First-principles data

- AlTaN2O [Cc, monoclinic]: MACE-MPA-0+D3(BJ) (machine-learned potential) (remark: doubtful: it relaxed to a cell whose proportions differ from the given one's by over 8%) V/N 16.1 Å3/atom
- InGaO3 [Cm], neutral In vacancy (4-fold site), 30-atom cell: PBE+D3 total magnetic moment per cell 3 μ_B, maximum spin magnetic moment on a single atom 0.889 μ_B
- rutile CrO2(100) surface [P4_2/mnm, tetragonal], 11.1 Å film: DFT-PBE electron work function 6.15 eV
- ZrTiSi2 [Pmn2_1, orthorhombic], under -3% of biaxial strain in the (001) plane (on the ordered crystal's own axes): rSCAN near-Fermi-level density of states (DOS, window half-width ≈ 0.4 eV) 0.328 states/eV per atom
- orthorhombic PtGe(001) surface, 15.2 Å film: optB88-vdW (remark: doubtful: it includes the strain energy of another functional's geometry) surface formation energy 1.18 J/m²
- Ag4WO4(110) surface [I4/mmm, tetragonal], 9.9 Å film: HSE06@PBE E_vac − E_CBM 3.97 eV
- lautite (CuAsS) [Pnma], (010) surface, 3.8 Å film: DFT-r2SCAN surface formation energy 0.42 J/m²
- L12 CoPd3: rSCAN magnetization M 0.83 Bohr magnetons per atom; vs experimental value: CoPd3 (alloy, Fm-3m): saturation moment per atom 0.85 μB (magnetic induction)
- NbSn2S6 [P-3m1], Cl substituting for S (site 1 of 3), 1 in 24: DFT-r2SCAN (remark: doubtful: it includes the strain energy of another functional's geometry) energy of substitution -0.03 eV
- Ag2Cd(001) surface [Immm, orthorhombic], 9.0 Å film: optB88-vdW near-Fermi-level density of states (DOS, window half-width ≈ 0.2 eV) 0.273 states/eV per atom
- BaSrPrSbO6 [F-43m, cubic]: SevenNet-l3i5 (machine-learned potential) V/N 16.2 Å3/atom
- GaAl2PSbAs [P1]: r2SCAN+rVV10 (remark: doubtful) CBM effective mass 0.35 m0
- IrCo [C2/m]: DFT-PBEsol lattice parameter a 8.590 Å, b-axis length 2.634 Å, c lattice constant 4.389 Å, ρ 17.09 g/cm3, ⟨dNN⟩ 2.520 Å, β (conventional cell) 100.7 °
- Ge3Si5 [Amm2, orthorhombic], neutral V(Ge) (site 1 of 2), under +4.5% of biaxial strain in the (001) plane, 32-atom cell: DFT (LDA) total magnetic moment per cell 0.004 μ_B, maximum spin magnetic moment on a single atom 0.000 μ_B
- Ni2CuIn3 [Cmmm, orthorhombic]: PET-OMat-S (machine-learned potential) V/N 18.0 Å3/atom
- AgCuI2 [P3m1, trigonal], neutral Cu(Ag), 36-atom cell: DFT-PBEsol average outward movement of the atoms coordinating the defect site -0.175 Å, largest displacement of a host atom 0.242 Å